First-principles data

CoZnOTe [P3m1] by PBE+U -> magnetic moment 0.7 μB/atom
rock-salt lead monoselenide, -0.8% biaxial strain in the (110) plane by PBEsol -> density 8.464 g/cm³, mean distance to the nearest neighbour 3.025 Å, shortest distance from Se to its first shell of neighbours 3.025 Å, longest distance from Se to its first shell of neighbours 3.046 Å, strain normal to the (110) plane 0.602 % [measured: unstrained PbSe (cubic, Fm-3m): density = 8.15 g/cm³]
CsO (caesium peroxide) [Immm], at 4 GPa by PET-MAD-S 1.6 (machine-learned potential) -> volume 23 Å³/atom [measured: CsO (Immm) at ambient pressure: volume = 26.11 Å³/atom (diffraction)]
Pt4AuCuSn2 [Amm2] by PBE -> density of states within about 0.2 eV of the Fermi level 0.354 states/eV per atom